* C2 N3 Zr5 (P-6m2, hexagonal), lattice parameters set to Nb₅C₂N₃ values: HISS density of states within about 0.2 eV of the Fermi level 0.272 states/eV per atom
* Ga1 N4 Sc2 Y1 (R3m, rhombohedral): CAM-B3LYP calculated band gap 4.74 eV
* Ge1 O8 Si2 Ti1 (Immm, orthorhombic), under biaxial strain of -1.6% in the (001) plane: optB88-vdW volume 8.9 Å³ per atom
* Cd2 Po1 Se1 (I-42d, tetragonal): PBEsol volume 32.4 Å³ per atom
* InGaO3 (R32): HSE06+BSE refractive index at 589 nm with excitons 2.141
* Hf2 In1 Nb2 Pd1 (Pm, monoclinic): PET-OMat-S (machine-learned potential) (remark: doubtful: the cell and its end members may not have kept one structure) energy of mixing from Nb4PdIn and Hf4PdIn in the Cmmm structure 47.06 meV/atom
* Ca1 Cd1 Mg2 O4 (Cmmm, orthorhombic), under biaxial strain of -3% in the (001) plane: r2SCAN energy relative to the unstrained cell 19.78 meV/atom, mean in-plane stress, positive in tension -9.377 GPa
* Cs1 Rh1 S2 (R-3m, rhombohedral): r2SCAN density 5.536 g/cm³, mean distance to the nearest neighbour 2.667 Å, lattice constant a 3.749 Å, lattice constant c 22.17 Å, mean distance from the Cs site to its 6 nearest neighbours 3.373 Å
* RhAl3 (Pm-3m): PET-OMat-S (machine-learned potential) lowest optical phonon at the zone centre (negative if imaginary) 123.7 cm⁻¹
* Al3 Zn1 Zr2 (R-3m, rhombohedral): r2SCAN volume 17.3 Å³ per atom
* Fe1 Ni1 Pt2 (Cmmm, orthorhombic): r2SCAN+rVV10 density of states within about 0.4 eV of the Fermi level 0.632 states/eV per atom, spin polarisation near the Fermi level -55.60 %, largest spin moment on one atom 3.491 μB
* C6 Ta3 Ti1 V2 (P3m1, trigonal): PET-OMAD-S (machine-learned potential) (remark: without LO-TO splitting) top optical phonon 709 cm⁻¹
* K2 Li1 Sb1 (F-43m, cubic): PBEsol (remark: doubtful) static permittivity 15.7
* Ba2LaTaO6 (C2/m), -2% biaxial strain in the (001) plane: r2SCAN+D3(BJ) energy relative to the unstrained cell 7.460 meV/atom, mean in-plane stress, positive in tension -3.772 GPa
* Cu3 O3 Te1 V1 (R3m, rhombohedral): PET-OMAD-S (machine-learned potential) shear modulus (Hill average) 23.21 GPa, Young's modulus (Hill average) 60.42 GPa, elastic constant C11 95.17 GPa, elastic constant C12 41.61 GPa, elastic constant C13 37.73 GPa, elastic constant C33 53.91 GPa
* Ge1 Hf1 O8 Sn2 (Imm2, orthorhombic): LDA mean electron mass 0.27 electron masses
* Ba1 F6 Fr2 Sr1 (Fm-3m, cubic), under biaxial strain of +2% in the (111) plane: r2SCAN calculated band gap 6.24 eV
* K2PbSe2O8 (R-3m): WC (remark: doubtful: it includes the strain energy of another functional's geometry) energy of formation -1.22 eV per atom
* B1 Be1 Ga1 (F-43m, cubic): r2SCAN density 4.826 g/cm³, mean distance to the nearest neighbour 2.155 Å, lattice constant a 4.976 Å, mean distance from the Ga site to its 4 nearest neighbours 2.155 Å
* Si1 V2 (I4/mcm, tetragonal): PBEsol energy of formation -0.48 eV per atom
* Ag2 Be1 S4 Ti1 (I-42m, tetragonal), -1% [100] uniaxial strain: r2SCAN+rVV10 energy relative to the unstrained cell 0.222 meV/atom, uniaxial stress, positive in tension -0.349 GPa
* Co1 Mn2 Sn1 (F-43m, cubic), +1.2% [111] uniaxial strain: HSE03 net moment 2.28 μB per atom [experiment: unstrained Co1 Mn2 Sn1 (F-43m): saturation moment per atom 0.745 μB (polycrystal, 5 K, SQUID)]
* C2 Ca1 Mg1 Rh2 (Fmmm, orthorhombic), lattice parameters set to CaMgRh₂N₂ values: AM05 density of states within about 0.4 eV of the Fermi level 0.423 states/eV per atom
* InGa2SbAs2 (Imm2): HSE12 volume 26.5 Å³ per atom